Within PBE+rVV10L, ordered Ge0.3125Si0.6875 (space group Pm) (+0.5% (001) biaxial strain) is found to have an electron effective mass m* of 0.27 m0. Within PET-MAD-S 1.6 (machine-learned potential), FSbSn (space group P-6m2) is found to have a V/N of 20.6 Å³/atom. Within revTPSS, intermetallic MnPtBi (space group P4_2/mmc) is found to have a magnetization M of 1.51 μB per atom. HfTaSe4 (hafnium tantalum selenide) (space group P2/m) (-1.2% (100) biaxial strain) was studied in LAK, where its density of states within about 0.2 eV of the Fermi energy equals 0.303 states/eV per atom. Within PBE, intermetallic Y2RhZn (space group P4/mmm) (-3% (001) biaxial strain) is found to have a V/N of 21.0 Å³/atom. Within HSE06, an ultrathin sheet of BiSbSeTe2 (remark: doubtful) is found to have an EA of 4.39 eV. Within SevenNet-l3i5 (machine-learned potential), AuScF4 (gold scandium fluoride) (space group R-3m) (remark: without LO-TO splitting) is found to have a highest optical phonon frequency at Γ of 477 cm-1. Within EAM (force field), intermetallic Fe2PtNi (space group Pmm2) (-1% (010) biaxial strain) is found to have a V/N of 11.6 Å³/atom. Within r2SCAN, LuIn2Ga (space group P4/mmm) (+1.6% uniaxial strain along [100]) is found to have a density of states within about 0.2 eV of the Fermi energy of 0.377 states/eV per atom and a mean Fermi velocity ⟨vF⟩ of 7.738 10⁵ m/s. intermetallic WMo7Ir5Pt3 (space group Pm) (uniaxial strain ε = -1% along [001]) was studied in MACE-MPA-0 (machine-learned potential), where its elastic strain energy equals 1.811 meV/atom and its uniaxial stress (tension positive) equals -3.877 GPa. Within rSCAN, intermetallic CoPd (space group R-3m) is found to have a calculated electronic band gap of 0.00 eV. Experimentally, Pd0.5Co0.5 (alloy) has a band gap of 0 eV (metallic, no gap). intermetallic CuAl (space group P-6m2) (uniaxial strain ε = -2.25% along [0001]) was studied in PBE, where its average strain perpendicular to the loading direction equals 0.667 %. Within PBE, intermetallic BaNbMnBi2 (space group I-4m2) (remark: doubtful: it includes the strain energy of another functional's geometry) is found to have a formation energy per atom of -0.10 eV per atom. Within vdW-DF-C09, AlB3N4 (space group Pmm2) (remark: doubtful) is found to have a hole effective mass (harmonic mean over directions) of 1.163 m0. Within HSE06, RbAlO2 (rubidium aluminum oxide) (space group Fd-3m) is found to have a calculated electronic band gap of 5.07 eV. EuSe (europium selenide) (space group Fm-3m) was studied in PBE, where its magnetization M equals 3.50 μB per atom. In the lab, it shows a saturation moment per atom of 3.35 μB (0 K). MoS2Se2W (space group P3m1) (at 1.5 GPa) was studied in GFN1-xTB (tight binding), where its calculated Eg^dir equals 1.411 eV. Measurements on MoS2Se2W (alloy, P63/mmc) find an optical gap of 1.74 eV (nanostructure, UV-Vis absorbance). Sr2TiSnO6 (strontium titanium tin oxide) (space group P4/mmm) was studied in MACE-MPA-0 (machine-learned potential), where its V/N equals 13.0 Å³/atom. Within HSE06@PBE, ordered GaSe0.875S0.125 (space group Cm) (applied [100]–[010] shear of +2.25%) is found to have a calculated Eg^dir of 1.563 eV. CdZnSeS (space group Pmm2) (-1% biaxial strain in the (001) plane) was studied in LDA+U, where its V/N equals 22.6 Å³/atom. GeO8Si2Sn (space group Imm2) (uniaxial strain ε = +0.5% along [010]) was studied in optB88-vdW, where its V/N equals 9.7 Å³/atom. Within PET-OMAD-S (machine-learned potential), CaLa2Sc (space group P-3m1) is found to have a formation energy per atom of 0.10 eV per atom. Within PBE, NSeTa (space group P2_1/c) is found to have a formation energy per atom of -0.80 eV per atom. Within PBE, GeSi6Sn5 (space group P3m1) (-2% (0001) biaxial strain) is found to have a cell parameter a of 4.131 Å, a c-axis length of 21.07 Å, a density of 4.451 g/cm^3, a mean nearest-neighbour distance of 2.484 Å, a shortest center-to-vertex distance in the Sn coordination polyhedron of 2.568 Å and a largest Sn–ligand distance in the first coordination shell of 2.857 Å. rock-salt AsHo (+3% biaxial strain parallel to (110), zero out-of-plane strain) was studied in PBEsol (remark: not the ground state), where its mean nearest-neighbour distance equals 2.906 Å, its shortest center-to-vertex distance in the Ho coordination polyhedron equals 2.906 Å and its largest Ho–ligand distance in the first coordination shell equals 2.949 Å. CuAu-ordered GaAs0.5Sb0.5 was studied in r2SCAN, where its VRH shear modulus G equals 39.80 GPa, its VRH-averaged elastic modulus E equals 98.48 GPa, its C11 equals 122.2 GPa, its C12 equals 21.37 GPa and its C13 equals 43.50 GPa. Within r2SCAN, Cs2LiCoF6 (space group R-3m) (-1% biaxial strain in the (0001) plane) is found to have a magnetization M of 0.40 μB per atom. Within PBEsol, TaVSe5 (tantalum vanadium selenide) (space group I4mm) (at 3 GPa) is found to have a V/N of 33.8 Å³/atom. Within PBEsol, RuSi2 (ruthenium silicide) (space group Fm-3m) is found to have a density of states within about 0.2 eV of the Fermi energy of 0.747 states/eV per atom and a mean Fermi velocity ⟨vF⟩ of 5.574 10⁵ m/s. Within rev-vdW-DF2, BN2Sc (space group P3m1) (cell parameters taken from AlBN2) is found to have a mean nearest-neighbour distance of 1.755 Å and an average first-shell bond length around the Sc site of 1.929 Å. Cd2MnZnS4 (space group Cm) was studied in PBEsol+U, where its maximum site-projected spin moment equals 4.264 Bohr magnetons. Mg2GeSiN4 (space group Pc) (-1% uniaxial strain along [100]) was studied in LDA, where its largest Si–ligand distance in the first coordination shell equals 1.765 Å and its average strain perpendicular to the loading direction equals 0.230 %.